β-Si3N4 in P63/m, started as P63 by MS2 -> V/N 10.4 Å³ per atom [experimental value: volume = 10.39 Å³/atom (200 K, diffraction)]
W3MoSe4Te4 in No. 25, +3% biaxial strain in the (010) plane, other dimensions held by PBE0@PBE -> calculated minimum direct band gap 1.896 eV
wurtzite GaP in No. 186, -2.4% uniaxial strain along [0001] by MACE-MPA-0 (machine-learned potential) -> strain energy E_s 6.547 meV atom⁻¹, uniaxial stress σ (positive in tension) -4.159 GPa
wurtzite ZnTe in P63mc by GGA-PBEsol -> V/N 27.9 Å³ per atom [experimental value: volume = 27.59 Å³/atom (diffraction)]
ZrPtGe in No. 216 by GGA-PBEsol -> conduction-band effective mass 1.08 m0
MgCo7O8 in No. 156, -0.75% uniaxial strain along [0001] by PBEsol+U (remark: not the ground state) -> magnetic moment 1.31 Bohr magnetons per atom
GeC in Cm by GGA-PBE -> formation energy 0.65 eV atom⁻¹
NiZnSn2 in No. 164 by r²SCAN -> V/N 19.0 Å³ per atom
MnFePd6 in No. 123, on the lattice of MnFeNi6 by GGA-PBE -> magnetic moment 1.02 Bohr magnetons per atom
Pd3Nb2Te8 in No. 55 by GGA-PBE -> formation energy -0.42 eV atom⁻¹
Sn2Zn3O5 in No. 44 by PBE+D3(BJ) (remark: doubtful: it includes the strain energy of another functional's geometry) -> formation energy -1.22 eV atom⁻¹
PdTaNbSe6, two-dimensional structure by GGA-PBE -> work function φ 5.13 eV